DFT results

1. rhombohedral CrZnF₆ (R3̄), uniaxial [0001] strain of +2.4%: PBEsol+U maximum spin magnetic moment on a single atom 1.993 μ_B
2. orthorhombic Cu₃BaO₄ (Cmmm), (010) in-plane biaxial strain of +1%: DFT-HSE06 (remark: doubtful) maximum spin magnetic moment on a single atom 0.647 μ_B
3. trigonal Mn₃Cd₃Se₄Te₂ (P3m1): HLE17 (remark: not the ground state) maximum spin magnetic moment on a single atom 4.556 μ_B
4. rhombohedral manganese(II) metasilicate (R3̄), (0001) in-plane biaxial strain of -0.8%: DFT-r2SCAN maximum spin magnetic moment on a single atom 4.243 μ_B, strain energy per atom 1.822 meV/atom, mean in-plane stress σ∥ (positive = tensile) -3.903 GPa
5. rhombohedral CeNaS₂ (R3̄m): DFT-r2SCAN maximum spin magnetic moment on a single atom 0.993 μ_B
6. triclinic manganese tungsten oxide (P1̄): PBEsol+SOC (remark: not the ground state) maximum spin magnetic moment on a single atom 4.368 μ_B, largest magnitude of the atomic orbital moment μL 0.015 μ_B [measured: MnWO4 (P2/c): ordered moment = 4.6 μB (for Mn, at a low temperature, by neutron powder diffraction, on a polycrystal)]
7. Mg2VO4 (C2/m): HISS maximum spin magnetic moment on a single atom 0.854 μ_B
8. monoclinic FeRbSe₂ (C2/c), (010) in-plane biaxial strain of -0.8%: r²SCAN+rVV10 maximum spin magnetic moment on a single atom 3.471 μ_B [measured: unstrained FeRbSe2 (C2/c): ordered moment = 2.66 μB (for Fe, moment perpendicular to chain)]
9. wolframite-type nickel(II) molybdate, (001) in-plane biaxial strain of -1%: PBEsol+U (remark: not the ground state) maximum spin magnetic moment on a single atom 1.686 μ_B [measured: unstrained NiMoO4 (C2/m): ordered moment = 1.45 μB (for Ni, 1.5 K, neutron powder diffraction)]
10. tetragonal Fe₂SrS₄ (I4/m): LDA+U maximum spin magnetic moment on a single atom 3.733 μ_B
11. rhombohedral VLa₂CaO₆ (R3̄): DFT-PBEsol maximum spin magnetic moment on a single atom 0.774 μ_B
12. Cs2NiF5 (P4/mmm), -1.2% uniaxial strain along [001]: r²SCAN+rVV10 maximum spin magnetic moment on a single atom 0.831 μ_B, strain energy per atom 0.629 meV/atom, tension-positive uniaxial stress -0.841 GPa
13. monoclinic Pb₂CoI₆ (C2/m): DFT-HSE06 maximum spin magnetic moment on a single atom 2.633 μ_B
14. rhombohedral Hf₂FeLiO₆ (R3), using the LiFeTi₂O₆ cell parameters: DFT-PBEsol maximum spin magnetic moment on a single atom 3.824 μ_B
15. cubic SnNi₄SiO₈ (F4̄3m): DFT-PBEsol maximum spin magnetic moment on a single atom 1.557 μ_B
16. rhombohedral gadolinium orthoaluminate (R3̄c): DFT-PBEsol maximum spin magnetic moment on a single atom 6.787 μ_B [measured: GdAlO3 (Pnma): ordered moment = 6.1 μB (for Gd, below 0.83 of the Néel temperature, neutron diffraction)]
17. Cd3Mn2SeTe4 (I-4m2): LDA+U+SOC (remark: not the ground state) maximum spin magnetic moment on a single atom 4.533 μ_B, largest magnitude of the atomic orbital moment μL 0.010 μ_B
18. hexagonal Ga₂Au₃Dy (P6/mmm): DFT-PBEsol maximum spin magnetic moment on a single atom 4.511 μ_B
19. Ba2MnTeO6 (Fm-3m), -0.75% biaxial strain in the (001) plane: DFT-PBEsol (remark: not the ground state) maximum spin magnetic moment on a single atom 4.065 μ_B, strain energy per atom 0.787 meV/atom, mean in-plane stress σ∥ (positive = tensile) -1.408 GPa [measured: unstrained Ba2MnTeO6 (Fm-3m): ordered moment = 4.34 μB (for Mn, 2.1 K, neutron powder diffraction)]
20. trigonal MoV₂S₅Te (P3m1): HISS maximum spin magnetic moment on a single atom 1.699 μ_B
21. orthorhombic NiMgO₂ (Pmmm), uniaxial [001] strain of -1.5%: mBJ maximum spin magnetic moment on a single atom 1.720 μ_B
22. triclinic RuLaBa₂O₆ (P1̄), (100) plane strained biaxially by +1%, remaining dimensions unchanged: vdW-DF-C09 (remark: not the ground state) maximum spin magnetic moment on a single atom 1.872 μ_B [measured: unstrained RuLaBa2O6 (P-1): ordered moment = 1.96 μB (powder, for Ru, neutron diffraction)]
23. LuCoF6 (R-3): DFT-r2SCAN maximum spin magnetic moment on a single atom 3.221 μ_B
24. orthorhombic FeLiF₄ (Cmmm), uniaxial [100] strain of +0.8%: r²SCANh maximum spin magnetic moment on a single atom 4.195 μ_B, strain energy per atom 0.373 meV/atom, tension-positive uniaxial stress 1.373 GPa